## In<sub>3</sub>GaTeSe<sub>3</sub> (space group P3m1), uniaxially strained by +2% along [11-20], zero transverse strain
PBE+D3(BJ) results
remark: doubtful: the gap is so narrow that the bands may be crossed or inverted
computed minimum direct band gap: 0.134 eV

## Pb<sub>3</sub>P<sub>2</sub>O<sub>8</sub> (space group C2)
hybrid DFT (HSE06) results
computed minimum direct band gap: 5.074 eV

## rock salt sodium bromide, +1.5% biaxial strain parallel to (001)
GW (G0W0@PBE) results
computed minimum direct band gap: 6.480 eV
lab value: unstrained NaBr (Fm-3m): band gap = 7.1 eV

## HgSbSeS<sub>2</sub>, 2D sheet
HSE06@PBE results
computed minimum direct band gap: 1.900 eV

## Sn3Ge3Si2 (space group P3m1), at 1.5 GPa
hybrid DFT (HSE06) results
remark: doubtful: the k-points may have missed a band edge, or a crossing of bands
computed minimum direct band gap: 0.367 eV

## o-hafnium(IV) oxide (space group Pca2<sub>1</sub>), ε_[010] = +0.8%, uniaxial
HSE06@PBE results
computed minimum direct band gap: 6.613 eV
lab value: unstrained HfO2 (phase not stated): smallest direct gap = 5.9 eV

## ZrSnO<sub>4</sub>, 2D sheet
hybrid DFT (HSE06) results
computed minimum direct band gap: 4.894 eV

## PbFCl (space group F-43m)
HSE06@PBE results
computed minimum direct band gap: 5.111 eV
lab value: PbFCl (P4/nmm): band gap = 5.2 eV (single crystal, reflection spectroscopy)